crystal  symmetry  experiment  method  volume [Å³/atom]
HgYRbS3  Cmcm  -  r2SCAN+rVV10  27
KNi3P  I4mm  -  r2SCAN+rVV10  15
α-lithium nitridoborate  -  volume 9.45 Å³/atom (diffraction)  r²SCAN  9
AlCo7  P-6m2  -  r²SCAN  11
BiTlPt2  P-6m2  -  r²SCAN  22
Fe7NiRh  P1  -  r²SCAN  12
SrK2I4  Imma  -  r2SCAN+rVV10  50
γ-silver tungsten oxide  Fd-3m  -  r2SCAN+U  15
Ni2ScP2  I4/mmm  -  r²SCAN  13
MgTe  F-43m  MgTe (P63mc): volume 32.42 Å³/atom (diffraction)  r²SCAN  34
CuLaRaSe3  Cmcm  -  r²SCAN  29
Mo2KCsF6  F-43m  -  r2SCAN+U  19
PbRh2P2  I4/mmm  -  r²SCAN  19
Ru3Sb2TeS3  Pc  -  PBE  19
Mn4Ni3CuP4  P-43m  -  r²SCAN  14
ZrMnAl  Imma  -  r²SCAN  17